Formula & Space group & System & Functional & Remark & ω_max(Γ) [cm⁻¹] & measured \\
\hline
CdI2-type S2Si & - & +3% (0001) biaxial strain & BEEF-vdW & without LO-TO splitting & 530 & unstrained S2Si (bulk chain structure of edge-sharing tetrahedra, Ibam): highest zone-centre phonon = 630 cm⁻¹ (Raman) \\
ordered In2SnTe0.5S0.5 & I-4, No. 82 & keeping the Ga4Sn2TeS lattice & r2SCAN & without LO-TO splitting & 316 & - \\
Cu2S4SnZn & I-42m, No. 121 & ε_[100] = +3%, uniaxial & r2SCAN & without LO-TO splitting & 344 & unstrained Cu2S4SnZn (I-4): highest zone-centre phonon = 352 cm⁻¹ (single crystal, polarised Raman scattering) \\
Al2BeSeTe3 & P1, No. 1 & ε_[100] = -3%, uniaxial & r2SCAN & without LO-TO splitting & 464 & - \\
Al5Cu4Ru & P4/m, No. 83 & - & PBEsol & without LO-TO splitting & 385 & - \\
2H-WTe2 & P63/mmc & +1.6% biaxial strain in the (0001) plane & r2SCAN+rVV10 & without LO-TO splitting & 244 & - \\
InBY4Sb6 & Cm & - & r2SCAN & without LO-TO splitting & 440 & - \\
LaLuO6Sc2 & P3m1, No. 156 & - & PBEsol & without LO-TO splitting & 645 & - \\
ordered Mg0.25Hg0.125Zn0.625S & P3m1, No. 156 & - & PET-OMat-S+D3(BJ) (machine-learned potential) & without LO-TO splitting & 400 & - \\
HfO5Sc2 & Cmcm, No. 63 & - & r2SCAN & without LO-TO splitting & 748 & - \\
Se3Ti2 & R-3c, No. 167 & +1% (0001) biaxial strain, out-of-plane dimension fixed & GFN1-xTB (tight binding) & without LO-TO splitting & 255 & - \\
SrCaAuZn & Amm2 & - & PET-OMAD-S (machine-learned potential) & without LO-TO splitting & 164 & - \\
AlCo2Si2 & P-3m1, No. 164 & +0.75% (10-10) biaxial strain & HSE06 & without LO-TO splitting & 425 & - \\
BFe & Cmcm, No. 63 & -1.2% (001) biaxial strain & HSE06 & doubtful; without LO-TO splitting & 829 & - \\
B20 GeMn & - & at 5 GPa & CHGNet 0.3.0 (machine-learned potential) & without LO-TO splitting & 226 & - \\
CGeSn2 & P6_3mc, No. 186 & -3.6% (10-10) biaxial strain, out-of-plane dimension fixed & PET-OMat-S (machine-learned potential) & without LO-TO splitting & 537 & - \\